At the LDA (VWN) level, Eu2CdZn in P4/mmm (at 3 GPa) shows a total magnetic moment per atom of 3.49 μB/atom.
At the optB88-vdW level, NbTi$_2$LaO$_7$ in Cmcm (on the lattice of LaY2NbO7) shows a total magnetic moment per atom of 0.16 μB/atom.
At the DFT (PBEsol) level, Fe$_3$Mo$_3$ZrGe$_6$ in Cmm2 (remark: not the ground state) shows a total magnetic moment per atom of 0.56 μB/atom.
According to DFT (PBE), stannite-type FeCu$_2$GeS$_4$ (+1.6% uniaxial strain along [001], other dimensions held) (remark: not the ground state) has a total magnetic moment per atom of 0.49 μB/atom.
At the DFT (PBEsol) level, MnFeAgO$_4$ in Imma (remark: not the ground state) shows a total magnetic moment per atom of 1.01 μB/atom.
At the DFT (r2SCAN) level, HMnO$_2$ in Pmn2$_1$ (remark: not the ground state) shows a total magnetic moment per atom of 1.00 μB/atom.
At the DFT (PBE) level, Pd$_3$Mn$_2$Ti in P31m shows a total magnetic moment per atom of 0.78 μB/atom.
At the DFT (r2SCAN) level, VInRb$_2$F$_6$ in P$\bar{1}$ shows a total magnetic moment per atom of 0.20 μB/atom.
At the WC level, fcc Ni shows a total magnetic moment per atom of 0.60 μB/atom. Experiment gives it a saturation moment per atom of 0.606 μB (fcc, 0 K).
According to DFT (PBE), Fe$_2$MnSi in R$\bar{3}$m (-1% biaxial strain in the (11-20) plane) (remark: doubtful) has a total magnetic moment per atom of 0.00 μB/atom. In experiments on unstrained Fe2MnSi (Fm-3m), the saturation moment per atom is 0.4625 μB (2 K, spontaneous magnetization).
According to DFT (LDA), TiSi$_2$ in Fm$\bar{3}$m (remark: doubtful) has a total magnetic moment per atom of 0.00 μB/atom.
At the PW91 level, FeNi in P-6m2 shows a total magnetic moment per atom of 1.65 μB/atom. Experimentally, Fe0.5Ni0.5 (alloy, Fm-3m) has a saturation moment per atom of 1.69 μB (experimental value quoted from Swartzendruber et al.).
According to DFT (PBEsol), HfZr2VSe8 in R3m (at 4 GPa) has a total magnetic moment per atom of 0.14 μB/atom.
At the DFT (r2SCAN) level, Cr$_2$FeTe$_4$ in Fd$\bar{3}$m shows a total magnetic moment per atom of 0.32 μB/atom.
According to DFT (PBE), Al$_2$NiCo in P4/mmm has a total magnetic moment per atom of 0.14 μB/atom.
At the DFT (PBE) level, Dy$_2$O$_2$Te in I4/mmm (remark: doubtful: the run may have ended in a false, metastable or unconverged electronic or spin state) shows a total magnetic moment per atom of 1.98 μB/atom.
At the DFT (r2SCAN) level, MnPt5Ni6 in P4/mmm (-2% biaxial strain in the (001) plane) shows a total magnetic moment per atom of 0.87 μB/atom.
At the DFT (PBEsol) level, Mn$_2$PAs in P$\bar{6}$m2 shows a total magnetic moment per atom of 1.04 μB/atom.
At the DFT (PBE) level, Ni$_4$PtCu$_2$Fe in P4mm shows a total magnetic moment per atom of 0.64 μB/atom.
At the MS2 level, MnCl$_2$ in P$\bar{3}$m1 (on the lattice of NiCl2) shows a total magnetic moment per atom of 1.67 μB/atom.
According to DFT (PBEsol), Ga$_3$Mn$_5$ in P6$_3$/mcm has a total magnetic moment per atom of 1.73 μB/atom.
At the DFT (PBE) level, Sr$_2$SbVO$_6$ in Pm (remark: doubtful: the k-mesh, or the interpolation on it, may be too coarse) shows a total magnetic moment per atom of 0.07 μB/atom.
According to PBE+U, NbCr$_3$RbO$_9$ in Pmn2$_1$ has a total magnetic moment per atom of 0.43 μB/atom.
At the DFT (PBEsol) level, TiTaO$_4$ in P$\bar{4}$2$_1$m shows a total magnetic moment per atom of 0.14 μB/atom.
According to DFT (PBEsol), Cr2NF2Cl in Pmmm has a total magnetic moment per atom of 0.72 μB/atom.
At the TPSS level, Ni$_2$Pt$_3$Fe$_5$ in P4/mmm (at 5 GPa) shows a total magnetic moment per atom of 1.66 μB/atom.
At the DFT (PBE) level, Ni$_5$PtCoMn in Pmmm (-1.5% biaxial strain in the (001) plane, other dimensions held) shows a total magnetic moment per atom of 1.02 μB/atom.
At the DFT (PBE) level, CrMoSb$_4$ in P2 (-1% biaxial strain in the (010) plane) shows a total magnetic moment per atom of 0.00 μB/atom.
At the DFT (PBE) level, TmSb in Fm-3m shows a total magnetic moment per atom of 0.76 μB/atom.
At the DFT (PBE) level, Ni$_3$Pd in Cmmm (-0.5% uniaxial strain along [001]) shows a total magnetic moment per atom of 0.59 μB/atom. Experimentally, unstrained Ni0.75Pd0.25 (alloy, Fm-3m) has a saturation moment per atom of 0.59 μB.
According to DFT (LDA), Sr2HfRuO6 in P4/mmm has a total magnetic moment per atom of 0.00 μB/atom.
According to DFT (r2SCAN), CoIn$_3$Li$_4$O$_8$ in C2/m has a total magnetic moment per atom of 0.00 μB/atom.